DFT results

Formula	Symmetry	Case	measured	Theory	Average volume per atom [Å³/atom]
SrCa4O5	C2/m	-	-	PBEsol	14.2
Mg2NiPd	Fm-3m	-	-	optPBE-vdW	15.3
chalcopyrite ZnGeAs2	I-42d	at 2 GPa	ZnGeAs2 (I-42d) at ambient pressure: volume = 22.40 Å³/atom (diffraction)	vdW-DF3-opt2	22.3
InGa4Sb5	R3m	-	-	r2SCAN	30.1
Mg2HgZn2O5	R3m	-	-	r²SCAN+D3(BJ)	12.6
SrBi2O6	P-31m	at 3 GPa	SrBi2O6 (P-31m) at ambient pressure: volume = 15.77 Å³/atom (diffraction)	r2SCAN	15.4
TaNbAsP	Pc	-	-	SOGGA	16.1
Ag3HF2	P-3m1	-	-	rev-vdW-DF2	13.1